First-principles data

Within PBEsol, tetragonal ordered Mo₀.₅W₀.₅O₃ (space group P4/mmm) is found to have a formation energy of -2.0 eV per atom.

Within EAM (force field), Ti3CuAl2 (space group P2/m) (+2% biaxial strain in the (001) plane, other dimensions held) is found to have an energy relative to the unstrained cell of 8.311 meV/atom and a mean in-plane stress, positive in tension of 3.599 GPa.

orthorhombic ZrWSi₂ (space group Pmmm) was studied in PET-OMAD-S (machine-learned potential), where its lowest optical phonon at the zone centre (negative if imaginary) equals -152.5 cm⁻¹.

trigonal ScGe₂SbTe₅ (space group P3m1) was studied in HSE06, where its calculated band gap equals 0.6 eV.

Within GFN1-xTB (tight binding), rhombohedral ordered Ga₀.₈Al₀.₂As (space group R3m) (remark: without LO-TO splitting) is found to have a highest zone-center phonon frequency of 332 cm⁻¹.

zinc-blende CdTe (space group F4̄3m) was studied in PBEsol+D3, where its calculated smallest direct gap equals 0.766 eV. When it is measured, the band gap is 1.56 eV (bulk).

Within SevenNet-l3i5 (machine-learned potential), rhombohedral K₄CdP₂ (space group R3̄m) (+1.6% axial strain in the [112̄0] direction) is found to have an energy relative to the unstrained cell of 0.663 meV/atom and a uniaxial stress, positive in tension of 0.360 GPa.

monoclinic WMo₂N₃ (space group C2/m) (biaxial ε∥ = +2%, (001) plane) was studied in PBEsol, where its volume equals 10 Å³ per atom.

Within PET-OMAD-S (machine-learned potential), hexagonal TaVMoP₃ (space group P6̄) (remark: without LO-TO splitting) is found to have a highest zone-center phonon frequency of 404 cm⁻¹.

rhombohedral Li₂IrReO₆ (space group R3) (biaxial ε∥ = -2%, (0001) plane) was studied in SevenNet-0 (machine-learned potential), where its energy relative to the unstrained cell equals 4.579 meV/atom and its mean in-plane stress, positive in tension equals -3.633 GPa.

matlockite (PbFCl) (space group P4/nmm) was studied in PBEsol, where its calculated smallest direct gap equals 3.311 eV. As measured, it has a band gap of 5.2 eV (single crystal, reflection spectroscopy).

In2Ga6Se5S3 (space group P3m1) (-2.25% biaxial strain in the (0001) plane, other dimensions held) was studied in PBE+D3(BJ), where its energy relative to the unstrained cell equals 9.998 meV/atom and its mean in-plane stress, positive in tension equals -2.881 GPa.

Within PBE, hexagonal Rb₂CdHfSe₄ (space group P6̄m2) (biaxial ε∥ = +0.75%, (0001) plane) is found to have a lattice constant a of 4.758 Å, a lattice constant c of 14.79 Å, a density of 4.452 g/cm³, a mean distance to the nearest neighbour of 2.787 Å, a shortest distance from Se to its first shell of neighbours of 2.528 Å and a longest distance from Se to its first shell of neighbours of 2.747 Å.

Ta2NbN3 (space group P-6) (-0.5% biaxial strain in the (0001) plane) was studied in SevenNet-l3i5 (machine-learned potential), where its volume equals 12 Å³ per atom.

hexagonal HfRuN₂ (space group P6̄m2) was studied in PET-OMat-S (machine-learned potential), where its lowest optical phonon at the zone centre (negative if imaginary) equals -480.8 cm⁻¹.

Within PET-OMat-S (machine-learned potential), Pb2CGe (space group R3m) is found to have a bulk modulus of 47 GPa.